Q: What does HSE06+D3 give for Sn2SiS2Se4 (P3m1) (at 3 GPa)?
A: The lattice parameter a is 3.593 Å, the length of lattice vector c is 17.41 Å, the ρ is 5.505 g/cc, the ⟨d<sub>NN</sub>⟩ is 2.544 Å, the shortest center-to-vertex distance in the S coordination polyhedron is 2.404 Å and the largest S–ligand distance in the first coordination shell is 2.542 Å.

Task: estimate the HSE06 hybrid DFT result for YAl2Ga2N5 (R3m).
Answer: calculated minimum direct energy gap 3.145 eV

Task: estimate the SOGGA11 result for Sn2SiGe2 (Imm2).
Answer: average volume per atom 26.7 Å³/atom

Q: What does HSE12 give for niobium vanadium silicide (NbVSi) (P4/nmm)?
A: The D(E) averaged from about 0.2 eV below to about 0.2 eV above E<sub>F</sub> is 0.328 states/eV per atom.

Task: estimate the r2SCAN meta-GGA result for Al<sub>4</sub>N<sub>3</sub>P (Pm) ((001) biaxial strain, ε = -1.5%).
Answer: lowest zone-center optical phonon frequency (negative if imaginary) 164.8 cm^-1

Task: estimate the r2SCAN+SOC result for cesium potassium fluoride (CsK<sub>2</sub>F<sub>3</sub>) (P-3m1).
Answer: calculated minimum direct energy gap 6.628 eV

Q: What does TM give for magnesium cadmium zinc oxide (MgCd<sub>2</sub>ZnO<sub>4</sub>) (R3m) (shear strain of +3.6% between the [0001] and [11-20] directions)?
A: The calculated band-gap energy is 0.16 eV.

Task: estimate the DFT-LDA result for O<sub>6</sub>RuSrTe (P312) (-2.4% [0001] uniaxial strain, lateral dimensions fixed).
Answer: maximum atom-resolved spin moment 1.397 Bohr magnetons

Task: estimate the DFT (PBEsol) result for AsO<sub>6</sub>SbSr (P312).
Answer: elastic stiffness constant C<sub>33</sub> 121.8 GPa, elastic stiffness constant C<sub>44</sub> 42.85 GPa, Poisson's ratio ν<sub>H</sub> in the Hill approximation 0.288, polycrystalline longitudinal sound velocity 5.842 km/s, S-wave velocity of the polycrystalline material 3.188 km/s and elastic-constant Debye temperature T<sub>D</sub> 444.6 K

Q: What does HSE06 hybrid DFT give for Zr2P2O (C2/m) (-2% biaxial strain in the (100) plane)?
A: The average volume per atom is 18.2 Å³/atom.

Task: estimate the DFT (PBEsol) result for BrHSeTl<sub>2</sub> (P2<sub>1</sub>/m) ((001) biaxial strain, ε = +1.2%).
Answer: average volume per atom 26.6 Å³/atom

Task: estimate the PET-OMAD-S (machine-learned potential) result for TiRu2Ge (Fm-3m).
Answer: average volume per atom 13.5 Å³/atom

Task: estimate the HSE06 hybrid DFT result for As<sub>4</sub>Ga<sub>3</sub>In<sub>2</sub>Sb (R3m).
Answer: average volume per atom 26.4 Å³/atom

Q: What does DD-RSH-CAM+SOC give for Ag<sub>2</sub>Mo<sub>3</sub>O<sub>16</sub>Te<sub>3</sub> (C2)?
A: The calculated minimum direct energy gap is 4.582 eV.
Measurements on it find a band gap of 2.85 eV.

Q: What does PET-OMat-S (machine-learned potential) give for HgS<sub>2</sub>Te<sub>2</sub>Zn<sub>3</sub> (R3m)?
A: The bulk modulus B is 46 GPa.

Task: estimate the HSE06 hybrid DFT result for F<sub>6</sub>Na<sub>2</sub>Te (P-31m).
Answer: formation energy from the elements -2.44 eV/atom

Task: estimate the HSE06 hybrid DFT result for MoNa<sub>2</sub>O<sub>2</sub>Se<sub>2</sub> (C2/c) (remark: doubtful: it relaxed to a cell whose proportions differ from the given one's by over 8%).
Answer: S-wave velocity of the polycrystalline material 1.508 km/s and elastic-constant Debye temperature T<sub>D</sub> 174.5 K

Q: What does optB88-vdW give for ZrMoN (P4/nmm)?
A: The calculated band-gap energy is 0.00 eV.

Q: What does DFT (PBEsol) give for intermetallic ZrPt<sub>2</sub>Ag (I4/mmm)?
A: The lowest zone-center optical phonon frequency (negative if imaginary) is 119.5 cm^-1, the ab-plane electron-phonon resistivity at room temperature is 11.31 micro-ohm cm, the phonon contribution to the c-axis resistivity at room temperature is 6.284 micro-ohm cm, the EPC constant λ is 0.155 and the electronic mean free path at room temperature is 17.33 nm.

Task: estimate the r2SCAN meta-GGA result for Ta4Au (I4/m).
Answer: D(E) averaged from about 0.2 eV below to about 0.2 eV above E<sub>F</sub> 0.823 states/eV per atom

Task: estimate the WC result for C<sub>3</sub>Si<sub>2</sub>Ti (I-4m2) (+1.5% uniaxial strain parallel to [001]).
Answer: calculated minimum direct energy gap 0.756 eV

Task: estimate the DFT-LDA result for intermetallic LuTi<sub>2</sub>Al<sub>2</sub>Ga<sub>2</sub> (Imm2) (remark: doubtful: it includes the strain energy of another functional's geometry).
Answer: formation energy from the elements -0.50 eV/atom

Q: What does DFT (PBEsol) give for calcium magnesium selenide (CaMgSe<sub>2</sub>) (P4/mmm) (remark: without LO-TO splitting)?
A: The highest Γ-point phonon frequency is 237 cm^-1.

Task: estimate the HSEsol result for MnPdNi10 (C2/m).
Answer: calculated band-gap energy 0.00 eV